Simulation summary

* Ca4HgSn2 in R-3m: HSE12s calculated band gap 0.00 eV
* FeBi<sub>2</sub> in I4/mcm, #140, FM configuration: r²SCAN volume 23.5 Å³ per atom
* HgZn<sub>2</sub>Te<sub>3</sub> in Cm, #8, ordered, space group Cm: HSE06 calculated band gap 1.24 eV
* Gd<sub>4</sub>BiSbO<sub>4</sub> in P4/mmm, #123: GGA-PBEsol net magnetic moment 2.79 μB per atom
* MnCo2Pt9 in P4/mmm: PET-OMat-S (machine-learned potential) elastic constant C44 98.85 GPa, Poisson's ratio (Hill average) 0.335, longitudinal speed of sound in a polycrystal 4.138 km/s, transverse speed of sound in a polycrystal 2.063 km/s, elastic Debye temperature 280.7 K
* C<sub>18</sub>H<sub>8</sub>N<sub>4</sub>O<sub>2</sub> in C2/m, #12, P = 6 GPa: rVV10 volume 8.1 Å³ per atom [expt.: C18H8N4O2 (C2/m) at ambient pressure: volume 10.04 Å³/atom (296 K, diffraction)]
* CoNi<sub>7</sub>Si<sub>2</sub>Ge<sub>2</sub> in Pm, #6: GGA-PBEsol volume 11.0 Å³ per atom
* Ru4IrCoSi2 in P-4m2: SevenNet-l3i5 (machine-learned potential) (remark: doubtful: it relaxed to a cell whose proportions differ from the given one's by over 8%) lowest optical phonon at the zone centre (negative if imaginary) -112.2 cm⁻¹
* TiNb<sub>2</sub>Pt<sub>4</sub>Al in R-3m, #166, lattice fixed to that of TiNb<sub>2</sub>Ru<sub>4</sub>Al: optB88-vdW density of states within about 0.2 eV of the Fermi level 0.727 states/eV per atom
* TaMnIr<sub>2</sub> in Pmmm, #47, P = 4 GPa: GGA-PBEsol (remark: not the ground state) longest distance from Mn to its first shell of neighbours 2.731 Å, change in volume -1.369 %
* BaZnGe<sub>2</sub>O<sub>6</sub> in R-3, #148: WC mean electron effective mass 0.36 electron masses
* GeZrTi<sub>2</sub>O<sub>8</sub> in P422, #89: SevenNet-l3i5 (machine-learned potential) formation energy -2.53 eV per atom
* Ag2ZnAlTe4 in C2: r²SCAN+SOC density of states within about 0.4 eV of the Fermi level 0.472 states/eV per atom
* ordered Si<sub>0.5</sub>Ge<sub>0.5</sub>O<sub>2</sub> in P2<sub>1</sub>/c, #14: HSEsol calculated smallest direct gap 5.112 eV
* Ta2Ni5Pd5 in Pmmm, -3% uniaxial strain along [010]: BEEF-vdW density of states within about 0.4 eV of the Fermi level 0.786 states/eV per atom, energy relative to the unstrained cell 6.122 meV/atom, uniaxial stress, positive in tension -4.508 GPa
* Mn<sub>3</sub>FePt<sub>4</sub> in P2/m, #10: GGA-PBEsol density of states within about 0.2 eV of the Fermi level 0.920 states/eV per atom, spin polarisation near the Fermi level -4.17 %, largest spin moment on one atom 3.631 μB
* Ge2Si in I4/mmm, started as I4/mmm: r²SCAN volume 19.2 Å³ per atom
* CaIn2Se4 in P-42m: GGA-PBEsol mean electron effective mass 0.18 electron masses
* UFe4Si4 in I4/m, +1.2% biaxial strain in the (001) plane: MS0 (remark: not the ground state) density of states within about 0.2 eV of the Fermi level 0.810 states/eV per atom, spin polarisation near the Fermi level 53.62 %, largest spin moment on one atom 2.022 μB
* CaCoNi<sub>3</sub>O<sub>8</sub> in R-3m, #166: CHGNet 0.3.0 (machine-learned potential) elastic constant C44 4.23 GPa, Poisson's ratio (Hill average) 0.394, longitudinal speed of sound in a polycrystal 4.475 km/s, transverse speed of sound in a polycrystal 1.871 km/s, elastic Debye temperature 277.7 K
* TaMoRuIr5 in Pmm2: mBEEF (remark: doubtful: it includes the strain energy of another functional's geometry) formation energy -0.47 eV per atom
* ZnGa<sub>2</sub>GeO<sub>6</sub> in P-6m2, #187: GGA-PBEsol density of states within about 0.2 eV of the Fermi level 0.074 states/eV per atom
* SrPdAs in P-6m2, #187, lattice fixed to that of BaPdAs: LAK density of states within about 0.2 eV of the Fermi level 0.471 states/eV per atom, mean Fermi velocity 6.053 10⁵ m/s
* AgSbF<sub>6</sub> in Fm-3m, #225: GGA-PBEsol (remark: doubtful) hole mass (harmonic mean over directions) 2.283 m_e